Simulation summary

1. 2H-WS2 [P63/mmc], +6.75% shear strain between [0001] and [1-100]: rev-vdW-DF2 wavenumber of the lowest-lying optical phonon at the Brillouin zone centre (negative if imaginary) 17.62 cm^-1
2. Ti4BN3 [Pm-3m]: PET-OMAD-S (machine-learned potential) wavenumber of the lowest-lying optical phonon at the Brillouin zone centre (negative if imaginary) 244.6 cm^-1
3. tetragonal TiPt6Pd [P4/mmm], at 10 GPa: PET-OMAD-S (machine-learned potential) wavenumber of the lowest-lying optical phonon at the Brillouin zone centre (negative if imaginary) 94.91 cm^-1
4. chalcopyrite ZnSnP2 [I-42d], +1.6% biaxial strain in the (100) plane: r2SCAN wavenumber of the lowest-lying optical phonon at the Brillouin zone centre (negative if imaginary) 86.89 cm^-1, orientation-averaged phonon thermal conductivity at 300 K 32.74 W m⁻¹ K⁻¹, κL perpendicular to c at 300 K 32.23 W m⁻¹ K⁻¹, lattice contribution to the c-axis thermal conductivity at 300 K 33.76 W m⁻¹ K⁻¹, mean κ_lat of the monoisotopic crystal at T = 300 K 37.07 W m⁻¹ K⁻¹; vs lab value: unstrained ZnSnP2 (I-42d): thermal conductivity 4.2 W/(m K) (polycrystal, 300 K, flash thermal diffusivity)